DFT results

Li2CN2 [I4/mmm], -1% strain applied along the [001] axis
functional: DFT-PBEsol
volume: 12 Å³ per atom
experiment: unstrained Li2CN2 (I4/mmm): volume 11.78 Å³/atom (diffraction)

B11 TiAg, +3% biaxial strain in (001), no Poisson relaxation
functional: DFT (r2SCAN)
average DOS within approximately ±0.2 eV of the Fermi level: 0.420 states/eV per atom
ħω_p (directional average): 4.159 eV
ab-plane unscreened plasma frequency: 4.607 eV
ω_p ∥ c: 3.073 eV
orientation-averaged ρλ product: 19.96 10⁻¹⁶ Ω m²
in-plane ρ_0 × λ (⊥ c): 17.20 10⁻¹⁶ Ω m²

ordered Zr0.5Ti0.5Si2 [F222]
functional: optB88-vdW
computed energy gap: 0.0 eV

AlIn3N4 [P-43m]
functional: DFT-PBEsol
volume: 14 Å³ per atom